Calculated properties

formula & symmetry & system & theory & remark & result & measured \\
\hline
TiSiC₂ & P3m1, trigonal & - & r²SCAN & - & hole mass (harmonic mean over directions) 0.662 m_e & - \\
In3GaSe3S & P3m1 & -3% biaxial strain in the (0001) plane & PET-MAD-S 1.6+D3(BJ) (machine-learned potential) & - & volume 26 Å³/atom & - \\
SiC & P63/mmc & - & GGA-PBE & doubtful: it includes the strain energy of another functional's geometry & formation energy 0.5 eV/atom & SiC (phase not stated): formation enthalpy -65.3 kJ/mol (298 K, marked uncertain) \\
Mo₂SiN & P4/mmm, tetragonal & - & PET-OMat-S (machine-learned potential) & - & elastic constant C44 12.55 GPa; Poisson's ratio (Hill average) 0.403 & - \\
In4AsSb3 & R3m & - & DFT-LDA & - & volume 32 Å³/atom & - \\
anatase-type ZrO₂ & - & - & GGA-PBEsol & - & mean electron effective mass 0.61 m_e & - \\
MgZnSi₂O₆ & R3, rhombohedral & - & GGA-PBEsol & - & volume 9 Å³/atom & - \\
MnNiP & P6̄2m, hexagonal & -3.6% biaxial strain in (0001), no Poisson relaxation & DFT-LDA & - & density of states within about 0.2 eV of the Fermi level 0.839 states/eV per atom; largest spin moment on one atom 0.001 μB; energy relative to the unstrained cell 19.51 meV/atom; mean in-plane stress, positive in tension -12.46 GPa & - \\
La₂ScAlO₆ & P4/mmm, tetragonal & - & GGA-PBEsol & - & formation energy -3.4 eV/atom & - \\
NdS & Fm3̄m, cubic & - & MACE-MPA-0 (machine-learned potential) & - & volume 24 Å³/atom & volume 23.03 Å³/atom (diffraction) \\
TaW₂MoP₄ & Cm, monoclinic & - & PET-OMAD-S (machine-learned potential) & without LO-TO splitting & highest zone-center phonon frequency 435 cm-1 & - \\
cubic SrSi₂ & - & -4.5% biaxial strain in (111), no Poisson relaxation & r²SCAN & - & energy relative to the unstrained cell 54.32 meV/atom; mean in-plane stress, positive in tension -9.149 GPa & - \\